DFT results

According to r2SCAN, orthorhombic PdKH [Cmcm, no. 63] has an average volume per atom of 22.1 A^3/atom.
According to LDA, tetragonal HgZr [P4/mmm, no. 123] has an average volume per atom of 19.9 A^3/atom. When it is measured, the volume is 20.65 Å³/atom (diffraction).
At the SevenNet-l3i5 (machine-learned potential) level, tetragonal NiRh4 [I4/m, no. 87] shows an average volume per atom of 13.7 A^3/atom.
According to rev-vdW-DF2, monoclinic Sb3AsTe3 [Pm, no. 6] has an average volume per atom of 30.6 A^3/atom.
According to r2SCAN, rhombohedral HgCdO2 [R-3m, no. 166] has an average volume per atom of 16.6 A^3/atom. When HgCdO2 (C2/m) is measured, the volume is 15.04 Å³/atom (diffraction).
According to r2SCAN, Zr5Ni3 [P-4m2] has an average volume per atom of 17.8 A^3/atom.
At the GFN1-xTB (tight binding) level, orthorhombic Nb8Ta [Immm, no. 71] shows an average volume per atom of 18.8 A^3/atom.
At the LDA level, cubic PbCl3 [Fm-3m, no. 225] shows an average volume per atom of 36.6 A^3/atom.